Computed values

Crystal	Space group	experiment	Method	V/N [A^3/atom]
γ′-Cu$_{3}$Al	-	-	PET-MAD-S 1.6 (machine-learned potential)	12.0
wurtzite AlAs	P6$_{3}$mc	AlAs (F-43m): volume = 22.67 Å³/atom (diffraction)	GGA-PBEsol	23.0
hexagonal Hf$_{3}$Rh$_{3}$Si$_{2}$Ge	P$\bar{6}$	-	GGA-PBEsol	15.6
trigonal Cu$_{2}$InGaO$_{4}$	P$\bar{3}$m1	-	GGA-PBEsol	12.3
vacancy-ordered double perovskite Cs2PtCl6	Fm-3m	volume = 29.35 Å³/atom (diffraction)	MACE-MPA-0 (machine-learned potential)	34.0
Be2CdZnTe2Se2	Cm	-	r²SCAN	23.9
cubic Si$_{3}$GeC$_{4}$	P$\bar{4}$3m	-	GGA-PBE	10.9
monoclinic NiAl	C2/m	NiAl (Pm-3m): volume = 11.96 Å³/atom (diffraction)	GGA-PBEsol	12.2
MoReS4	Pm	-	PBE+D3(BJ)	17.0
monoclinic Ti$_{2}$GeSi$_{3}$	C2	-	SevenNet-0 (machine-learned potential)	14.7
cubic AlB$_{3}$N$_{4}$	P$\bar{4}$3m	-	r²SCAN	7.0
TaNbV2Se10	Cm	-	MACE-MPA-0+D3(BJ) (machine-learned potential)	26.8
cubic K$_{4}$Br$_{3}$Cl	Pm$\bar{3}$m	-	GGA-PBEsol	34.1
hexagonal WS$_{2}$	P6$_{3}$/mmc	volume = 17.68 Å³/atom (diffraction)	r²SCAN+rVV10	18.1
rhombohedral NaYF$_{4}$	R$\bar{3}$m	-	GGA-PBE	14.4
FePt4Co2Ni	P-4m2	-	EAM (force field)	12.8
orthorhombic PtPd$_{3}$Si$_{2}$Ge$_{2}$	Cmc2$_{1}$	-	PET-OMat-S (machine-learned potential)	15.9
B2 AlCo	Pm$\bar{3}$m	-	GGA-PBE	11.6
tetragonal CuO	P4$_{2}$/mmc	CuO (C2/c): volume = 9.85 Å³/atom (diffraction)	RPBE	11.7
monoclinic Ge$_{4}$SnSiN$_{8}$	Pm	-	PET-MAD-S 1.6+D3(BJ) (machine-learned potential)	12.5
monoclinic In$_{4}$AlP$_{4}$Sb	Cm	-	MACE-MPA-0 (machine-learned potential)	26.9
monoclinic Sc$_{4}$AlGaN$_{6}$	C2/m	-	GGA-PBEsol	10.5
IrRh2Co3	P1	-	r²SCAN	12.7
trigonal HgZnS$_{2}$	P3m1	-	PET-OMat-S+D3(BJ) (machine-learned potential)	22.5